Computed values

- tetragonal Li6BiSb in P4/mmm: DFT-PBEsol computed energy gap 0.38 eV
- tetragonal SrAg2GeSi in I4mm: DFT-r2SCAN computed energy gap 0.00 eV
- tetragonal Ba3Tl2O5Se in P4/mmm: LAK computed energy gap 0.00 eV
- tetragonal MgSO4 in I-4, -1% uniaxial strain along [001]: DFT-PBEsol computed energy gap 5.68 eV
- orthorhombic Ga3BNP3 in Amm2: DFT-r2SCAN (remark: doubtful: so small a gap may close between the k-points) computed energy gap 0.04 eV
- tetragonal LaVO4 in I4_1/a, started as C2/c: DFT-HSE06 computed energy gap 4.62 eV; vs observed: LaVO4 (P21/c): optical gap = 3.4 eV (roughly, from a Tauc plot that assumes an indirect gap, at room temperature, by diffuse reflectance, on a polycrystal)
- monoclinic KLa2NbO6 in C2/m: GW (G₀W₀@HSE06) computed energy gap 5.87 eV
- HfNbC in R3m: HISS+SOC computed energy gap 0.00 eV
- hexagonal Mo4AlC2As in P-6m2, on the lattice of Nb4AlC2As: DFT (LDA) computed energy gap 0.00 eV
- FrGaO2 in I-42d: HSE12 computed energy gap 5.01 eV
- cubic IrPTe in P2_13: DFT-PBEsol computed energy gap 0.72 eV
- rhombohedral NaLuPoTe in R3m, 1 + 1 superlattice: DFT-HSE06 computed energy gap 1.75 eV
- monoclinic CdInGaSe2Te2 in C2, at 4 GPa: HSEsol computed energy gap 1.85 eV
- trigonal CsZnGaF6 in P312: DFT-HSE06 computed energy gap 7.40 eV
- trigonal MgHgZn2Te4 in P3m1, -2% biaxial strain in the (0001) plane: DFT-HSE06 computed energy gap 1.29 eV
- cubic Nb2CrCu in Fm-3m: vdW-DF-C09 computed energy gap 0.00 eV
- rhombohedral Sc4In3N7 in R-3m: DFT-HSE06 computed energy gap 1.55 eV
- monoclinic LaAuSO2 in P2_1, -3.6% biaxial strain in the (001) plane: evGW0@r2SCAN computed energy gap 3.01 eV
- trigonal Sc3GaAl2N6 in P-3m1: SCAN0 computed energy gap 3.13 eV
- hexagonal BaAuSn in P6_3/mmc: TASK computed energy gap 0.00 eV
- tetragonal V2Nb2CN3 in P4mm, on the lattice of Ti2Nb2CN3: DFT-HSE06 computed energy gap 0.00 eV
- Ga2AlN3 in I-4m2: PBEsol+D3(BJ) computed energy gap 2.48 eV; vs observed: Ga2AlN3 (alloy, P63mc): band gap = 4.09 eV (film, photoluminescence peak)
- hexagonal TiMo2GaC2 in P6_3/mmc, on the lattice of TiMo2AlC2: DFT-HSE06 computed energy gap 0.00 eV
- monoclinic Mg3ZnO4 in C2/m: mBJ computed energy gap 5.17 eV